* N5Ta3 (space group Cmcm), -1.5% uniaxial strain along [001]: PBEsol (remark: doubtful) hole mass (harmonic mean over directions) 0.456 m_e
* Bi2InZn2 (space group I4/mmm): PBEsol density of states within about 0.2 eV of the Fermi level 0.370 states/eV per atom, shear modulus (Hill average) 10.92 GPa, Young's modulus (Hill average) 30.01 GPa, elastic constant C11 51.68 GPa, elastic constant C12 35.95 GPa, elastic constant C13 31.97 GPa
* ZnGa5 (space group Cmmm): HSE06 density of states within about 0.2 eV of the Fermi level 0.313 states/eV per atom
* LiTiNO (space group Pmmn): PBEsol (remark: without LO-TO splitting) top optical phonon 638 cm⁻¹
* Sn4TeS7 (space group P3m1), +3% biaxial strain in the (0001) plane: r²SCAN+D3(BJ) lattice constant a 7.653 Å, lattice constant c 5.969 Å, density 4.535 g/cm³, mean distance to the nearest neighbour 2.629 Å, shortest distance from Te to its first shell of neighbours 2.877 Å, longest distance from Te to its first shell of neighbours 2.877 Å
* AgCrP2S6 (space group P2/c), -2.4% uniaxial strain along [001]: r²SCAN+rVV10 (remark: not the ground state) lattice constant a 6.747 Å, lattice constant b 10.65 Å, lattice constant c 5.772 Å, density 3.433 g/cm³, mean distance to the nearest neighbour 2.118 Å, shortest distance from Cr to its first shell of neighbours 2.410 Å [experimental value: AgCrP2S6 (P2/c): a = 6.745, b = 10.632 Å (powder, X-ray diffraction, on the paper's own axes)]
* Sr3Cd2SnGe (space group Imm2): r²SCAN volume 32.1 Å³ per atom
* Ti4O5 (space group I4/m): MN12-L calculated band gap 0.00 eV
* Fe17La2 (space group R-3m), -2% biaxial strain in the (0001) plane: PBEsol spin polarisation near the Fermi level -3.76 %, largest spin moment on one atom 2.395 μB, energy relative to the unstrained cell 6.597 meV/atom, mean in-plane stress, positive in tension -4.019 GPa
* FeCo2PdNi4 (space group P-4m2): EAM (force field) shear modulus (Hill average) 61.62 GPa, Young's modulus (Hill average) 163.8 GPa, elastic constant C11 203.4 GPa, elastic constant C12 137.1 GPa, elastic constant C13 139.9 GPa, elastic constant C33 195.5 GPa
* HfN8V6Zr (space group Fmmm): GFN1-xTB (tight binding) lowest optical phonon at the zone centre (negative if imaginary) -130.8 cm⁻¹
* MgPb2S5Sn2 (space group R3m), at 2 GPa: r²SCAN density of states within about 0.2 eV of the Fermi level 0.016 states/eV per atom